DFT results

Mg4VSbAs6 (Cm, monoclinic) by HSE06 => calculated band gap 0.6 eV
wurtzite ZnSe, uniaxially strained by +1% along [11-20] by r2SCAN => volume 23 Å³ per atom; vs observed: unstrained ZnSe (P63mc): volume 22.39 Å³/atom (diffraction)
AgCaAsS4 (I-4) by MACE-MPA-0 (machine-learned potential) => lowest optical phonon at the zone centre (negative if imaginary) 48.76 cm⁻¹
VTa4MoC6 (P-3m1, trigonal) by LDA => density of states within about 0.4 eV of the Fermi level 0.439 states/eV per atom
Ru3Al2Si (P4/mmm) by HSE06 => bulk modulus 247 GPa
LaNiRuSi2 (I-4m2, tetragonal), with the lattice vectors of LaNiRuGe2 by HSE06 => density of states within about 0.2 eV of the Fermi level 0.321 states/eV per atom
Y2PtGe (Amm2) by r2SCAN => formation energy -1.2 eV per atom
Cd2HgZnTe4 (R3m) by PET-MAD-S 1.6 (machine-learned potential) => bulk modulus 40 GPa
HgInPTe (R3m), +1.5% biaxial strain in the (10-10) plane by PBEsol => lowest optical phonon at the zone centre (negative if imaginary) 30.57 cm⁻¹
Tl2SrPb2Se4 (C2/m) by PBEsol => calculated band gap 0.7 eV
LaAuTe (P4/nmm, tetragonal) by r2SCAN => lowest optical phonon at the zone centre (negative if imaginary) 30.28 cm⁻¹
SrPt2Au3 (P6/mmm, hexagonal) by PBEsol => elastic constant C33 256.4 GPa, elastic constant C44 57.81 GPa, Drude plasma energy (mean over directions) 4.906 eV, Drude plasma energy (in the basal plane) 4.599 eV, Drude plasma energy (along c) 5.468 eV, resistivity times mean free path, ρλ (mean over directions) 13.70 10⁻¹⁶ Ω m²
AlRhF6 (R-3) by LDA (remark: doubtful) => hole mass (harmonic mean over directions) 6.434 m_e
Ag2B (P63/mmc, hexagonal) by HSE06 (remark: without LO-TO splitting) => highest zone-center phonon 430 cm⁻¹
ZrRh2Cu (P4/mmm, tetragonal) by r²SCAN+SOC => density of states within about 0.2 eV of the Fermi level 0.807 states/eV per atom, mean Fermi velocity 3.121 10⁵ m/s
FeRu3Ga12 (Amm2) by HSE06 => volume 17 Å³ per atom
In2Sb2SeSTe4 (P2/m) by HSE06+D3(BJ) => formation energy -0.3 eV per atom
CoSi (Pnma, orthorhombic), biaxial ε_∥ = +1.2%, (001) plane by MACE-MPA-0 (machine-learned potential) => energy relative to the unstrained cell 3.052 meV/atom, mean in-plane stress, positive in tension 3.476 GPa
TaGaAl2 (I4/mmm) by HSE06 => volume 16 Å³ per atom
GaAl5P6 (P-4m2, tetragonal) by GFN1-xTB (tight binding) => volume 22 Å³ per atom
CdHfN2 (R-3m, rhombohedral), biaxial ε_∥ = +1.6%, (0001) plane by PET-OMat-S (machine-learned potential) => energy relative to the unstrained cell 8.188 meV/atom, mean in-plane stress, positive in tension 6.217 GPa
Pd6Ag2B (Fm-3m) by PBEsol (remark: doubtful) => density of states within about 0.2 eV of the Fermi level 0.444 states/eV per atom
CsGdO2 (P63/mmc, hexagonal) by WC => largest spin moment on one atom 6.902 μB
Ti2C (Cmcm, orthorhombic), with the lattice vectors of Ti2O by HISS => density of states within about 0.2 eV of the Fermi level 0.374 states/eV per atom
Li3Ag2AuF6 (C2/m) by r²SCAN+D3(BJ)-ATM => lowest optical phonon at the zone centre (negative if imaginary) 75.64 cm⁻¹, mean electronic relative permittivity 4.084, long-wavelength refractive index (mean over directions) 2.021
C11b MoGe2, uniaxially strained by +1.6% along [001] by LDA (remark: without LO-TO splitting) => highest zone-center phonon 257 cm⁻¹
Cd3Be3S5Te (P3m1, trigonal) by SevenNet-0 (machine-learned potential) => formation energy -0.6 eV per atom
VP2 (C2/m, monoclinic) by PBEsol => volume 13 Å³ per atom
BaHOI (P63mc), at 1.5 GPa by PBEsol => lowest optical phonon at the zone centre (negative if imaginary) 16.58 cm⁻¹, mean electronic relative permittivity 3.654, long-wavelength refractive index (mean over directions) 1.911, birefringence (extraordinary less ordinary index) 0.022
SrMgAuSi2 (I-4m2, tetragonal) by PET-OMat-S (machine-learned potential) => bulk modulus 67 GPa
TiPd2 (Fmmm) by LDA => density of states within about 0.4 eV of the Fermi level 0.663 states/eV per atom
NaRhCl6 (R-3, rhombohedral) by rMS-RPBEl => density of states within about 0.2 eV of the Fermi level 1.474 states/eV per atom